Simulation summary

Q: What does PET-OMat-S+D3(BJ) (machine-learned potential) give for ZrCl4 [P2/c]?
A: The mean atomic volume is 27.7 Å3/atom.
In the lab, it shows a volume of 27.82 Å³/atom (diffraction).

Q: What does vdW-DF-C09 give for a zirconium dopant on a niobium site (Zr_Nb) in TiNbSi4 [F222] (1 out of 6)?
A: The average DOS within approximately ±0.4 eV of the Fermi level is 0.268 states/eV per atom.

Task: estimate the PBE+D3(BJ) result for SnCuO2 [P4mm].
Answer: average DOS within approximately ±0.2 eV of the Fermi level 0.386 states/eV per atom and average band velocity magnitude at EF 3.477 10⁵ m/s

Task: estimate the r²SCAN+SOC result for ordered TiTa0.5Nb0.5Ru2 [P4/mmm] (remark: doubtful).
Answer: average DOS within approximately ±0.4 eV of the Fermi level 0.714 states/eV per atom